crystal & space group & case & method & remark & result & experimental value \\
\hline
Mg3Zn2O5 (magnesium zinc oxide) & Immm & (010) slab, film thickness 8.6 Å & PBE+D3(BJ) & - & ionisation energy 5.19 eV & - \\
CdSnAs2 (cadmium tin arsenide) & R-3m & - & MACE-MPA-0 (machine-learned potential) & - & average volume per atom 23.2 Å³/atom & - \\
Ge2BiGaTe5 & P3m1 & Br atom occupying a Te lattice site (site 4 of 5), 20% Br-doped & r2SCAN+rVV10 & - & DOS within ~0.4 eV of E_F 0.269 states/eV per atom & - \\
TaWSi2C4 & P3m1 & P atom occupying a C lattice site (next to 3 Si and 1 Ta), site fraction 1/16 & r2SCAN & - & DOS within ~0.4 eV of E_F 0.290 states/eV per atom & - \\
Pb2MgMoO6 (lead magnesium molybdenum oxide) & I4/m & - & CHGNet 0.3.0 (machine-learned potential) & - & average volume per atom 13.1 Å³/atom & - \\
NbSiC2 & Pm & - & r2SCAN & - & DOS within ~0.4 eV of E_F 0.290 states/eV per atom & - \\
CoRuAl2 & P4/mmm & (110) surface, 10.3 Å film & PBEsol & - & work function Φ 4.89 eV & - \\
thenardite (Na2SO4) & Fddd & (001) surface, 9.4 Å film & HSE06@PBE & - & ionisation energy 8.33 eV & - \\
NbMn intermetallic & R-3m & (10-10) slab, film thickness 6.0 Å & PBE & doubtful & surface formation energy 2.05 J/m² & - \\
Ag2Sb2TeSe3 & I4/mmm & - & r2SCAN & - & density 6.947 g/cm3; mean nearest-neighbour distance 2.867 Å; cell parameter a 5.792 Å; cell parameter along the c axis 11.74 Å; average distance from Te to its 6 nearest neighbors 2.948 Å; average distance from Se to its 6 nearest neighbors 2.897 Å & - \\
monoclinic zirconia(010) surface & P21/c & film thickness 7.8 Å & LDA & - & mean nearest-neighbour distance 2.004 Å; film thickness measured between the outermost atomic centers 6.788 Å; minimum nearest-neighbour distance 1.910 Å & - \\
TaMoN2 & P63/mmc & (11-20) surface, 4.4 Å film & rev-vdW-DF2 & - & work function Φ 4.22 eV & - \\
ZrTiO4 (zirconium titanate) & P21 & - & PBE & - & minimum nearest-neighbour distance 1.862 Å & - \\
In3AsP2 & Cmc21 & - & PBEsol & - & direction-averaged hole mass m_h (harmonic mean) 0.078 m₀ & - \\
SnGeCSi2 & Cm & - & MACE-MPA-0 (machine-learned potential) & - & incompressibility 72 GPa & - \\
rock salt hafnium nitride(001) surface & - & film thickness 4.5 Å & PBE & doubtful: it includes the strain energy of another functional's geometry & surface formation energy 1.40 J/m² & - \\
Bi4SeS5 & Pm & sheet, 2 layers & HSE06@PBE & - & calculated smallest valence-to-conduction band gap at the same k-point 1.098 eV & - \\
γ-gallium selenide & R3m & two-dimensional (2D) nanosheet, 1 monolayer & vdW-DF & - & ionisation energy 5.94 eV & GaSe (phase not stated): ionisation energy 5.4 eV \\
PtSe2O5 & C2/c & - & rVV10 & - & average distance from Pt to its 4 nearest neighbors 2.056 Å & - \\
W3Mo2 intermetallic & C2/m & - & PBEsol & - & cell parameter a 9.945 Å; unit-cell edge length b 3.142 Å; cell parameter along the c axis 7.033 Å; density 15.89 g/cm3; mean nearest-neighbour distance 2.721 Å; interaxial angle β in the conventional cell 135.0 degrees & - \\
Zr3N2O3 & Cmc21 & C atom occupying a N lattice site (4-fold site), 25% C-doped & HSE06@PBE & doubtful & calculated energy gap between occupied and unoccupied states 0.652 eV & - \\
ilmenite TiFeO3 & R-3 & - & PBEsol & - & average volume per atom 10.1 Å³/atom & volume 10.53 Å³/atom (diffraction) \\
CuCrF4 (copper chromium fluoride) & Cmmm & - & PBEsol & - & magnetization M 0.50 μ_B/atom & - \\
Sn2GeSiO8 & C2 & - & r2SCAN+D3(BJ)-ATM & doubtful: it includes the strain energy of another functional's geometry & formation energy from the elements -1.92 eV/atom & - \\